Simulation summary

compound; symmetry; functional; volume per atom [Å3/atom]; experimental value
wurtzite InSb; P63mc; GGA-PBEsol; 34.6; InSb (F-43m): volume = 33.98 Å³/atom (diffraction)
RuSnSr2O6; I4/m; GGA-PBE; 13.5; -
RuNi2Si; Fm-3m; MACE-MPA-0 (machine-learned potential); 11.9; -
TiZn2; Fd-3m; GGA-PBEsol; 14.4; TiZn2 (P63/mmc): volume = 15.19 Å³/atom (diffraction)
hcp Cu; -; GGA-PBEsol; 11.4; Cu (Fm-3m): volume = 11.81 Å³/atom (diffraction)
bcc Au; -; r²SCAN; 17.7; Au (Fm-3m): volume = 16.88 Å³/atom (293 K, diffraction)
NaCs2Cl3; P-3m1; RPBE+D3; 38.5; -
Ge2BiGa3Se8; C222; DFT-LDA; 23.0; -